Compound; Space group; System; Functional; Remark; Electron effective mass [m₀]; observed
GeSb2Se2Te2; -; sheet, +1% uniaxial strain in its plane, at right angles to a shortest lattice vector; r2SCAN; -; 0.17; -
potassium tin selenide (K2Sn2Se5); C2/c, monoclinic; -; r2SCAN; -; 0.25; -
β-NaS; P63/mmc; +1% biaxial strain in the (0001) plane; PBEsol; -; 0.51; -
bismuth trisulfide; Pnma, orthorhombic; uniaxially strained by +2% along [010]; LDA; -; 0.37; Bi2S3 (Pnma): electron mass = 0.76 m_e (polycrystal, 3.4e+19 carriers per cm³, 295 K)
Zr2N2O; I4/mmm, tetragonal; -; revTPSS; doubtful; 0.33; -
scandium orthoniobate; P-4m2, tetragonal; -; revTPSS; doubtful; 0.62; -
3R-tungsten(IV) sulfide; -; -1.5% biaxial strain parallel to (0001); PBE+D3(BJ); -; 0.48; -
As2Sb2S3Se3; R3m, rhombohedral; at p = 1 GPa; optB88-vdW; -; 0.38; -
PbMgSeTe; P3m1; -; WC; -; 0.40; -
Al4Te2SeS; P3m1, trigonal; uniaxially strained by +1% along [1-100]; PBE+D3(BJ); -; 0.43; -
Sn2BrI3; P3m1; -; BLYP+D3; -; 0.46; -
ordered Sn0.75Ge0.25S2; P2/m, monoclinic; -; LDA; doubtful; 0.47; -
ordered Cd0.25Zn0.75Te; P3m1, trigonal; +2.4% biaxial (0001) strain at constant perpendicular cell length; r2SCAN; -; 0.11; -
Al2GaBAs4; P-42m; -; LDA; -; 0.23; -
ScGa2AlN4; P3m1; +3.6% biaxial strain in the (0001) plane, other dimensions held; PBE; -; 0.20; -
Gd2O2Se; P-3m1; -3.6% uniaxial strain along [0001], other dimensions held; PBE; -; 1.63; -
ZrSi5N8; Pm, monoclinic; -; GLLB-SC; -; 1.13; -
alpha-trisilicon tetranitride; P31c, trigonal; -; LDA; -; 0.69; Si3N4 (amorphous): electron mass = 0.5 m_e (film, approximate value)
Ga2AlBP4; Pmm2, orthorhombic; -; LDA; -; 0.35; -
chromic anhydride; Ama2, orthorhombic; uniaxially strained by +1% along [100]; r2SCAN; doubtful; 7.82; -
GeSi2N4; P21/m, monoclinic; -; PBE+D3; doubtful; 0.51; -
zinc hafnium phosphide (ZnHfP2); R3m, rhombohedral; -; LAK; -; 0.87; -
ordered W0.5Mo0.5S2; P-6m2, hexagonal; uniaxially strained by +2% along [11-20]; GFN1-xTB (tight binding); doubtful: it relaxed to a cell whose proportions differ from the given one's by over 8%; 0.83; -
chalcopyrite zinc germanium diphosphide; I-42d, tetragonal; -1% biaxial strain parallel to (001); PBE; -; 0.22; -
Hf2S3Se; P3m1; -; PBE+D3(BJ); -; 0.57; -
Zn4Te2SSe; Amm2, orthorhombic; -; PBE+D3; -; 0.11; -
cadmium manganese chloride (CdMnCl4); -; ultrathin sheet, +2% in-plane uniaxial strain perpendicular to the shortest lattice vector, other dimensions fixed; PBE+U; -; 0.47; -
cadmium tin oxide (CdSn3O4); P4mm, tetragonal; in the MgSn3O4 lattice; LAK; doubtful: the gap is so narrow that the bands may be inverted; 0.82; -
ordered Sc0.5Ga0.5N; P3m1, trigonal; +3% biaxial strain parallel to (11-20); WC; -; 0.21; -
titanium(IV) oxide; P42/mnm, tetragonal; in the SnO2 lattice; r2SCAN; doubtful; 1.13; unstrained TiO2 (anatase, I41/amd): electron mass = 1 m_e (approximate)
lead cadmium iodide (PbCdI4); R-3m, rhombohedral; -; PBE+D3(BJ); -; 0.42; -
magnesium zinc hafnium oxide (MgZnHf2O6); R3, rhombohedral; -1.6% biaxial strain parallel to (0001); GLLB-SC; -; 0.49; -